Calculated properties

- stishovite (silicon dioxide), (100) face, 6.4 Å film: HSE06@PBE theoretical E_g^dir 6.526 eV; vs experiment: bulk SiO2 (P42/mnm): optical gap 8.75 eV (single crystal, 290 K, optical absorption threshold)
- Cr2Cl3Br3 in R3: LDA hole effective mass (harmonic mean over directions) 2.603 mₑ, maximum site-projected spin moment 2.999 Bohr magnetons
- layered hexagonal aluminum nitride(0001) slab in P63/mmc, #194, 18.8 Å film: SCAN electron affinity 1.65 eV; vs experiment: AlN (P63mc): electron affinity 1.9 eV
- AgAl3 in R-3m, (010) surface, 5.8 Å film: r2SCAN E_vac − E_F 4.25 eV
- Cu3InO2(0001) slab in R-3m, #166, 6.5 Å film: PBE electron affinity 3.73 eV
- Ge in P63/mmc, (0001) surface, 7.4 Å film: PBEsol average nearest-neighbor distance 2.767 Å, slab thickness between the outermost nuclei 4.358 Å, smallest interatomic separation 2.767 Å
- ordered InP0.5As0.5(11-20) slab in R3m, #160, 4.3 Å film: PBEsol+D3(BJ) (remark: doubtful: it includes the strain energy of another functional's geometry) surface energy σ 0.69 J/m2
- ordered Hf0.125Ti0.875Si in Fmmm, #69: SCAN density of states N(E) averaged over approximately E_F ± 0.4 eV 0.545 states/eV per atom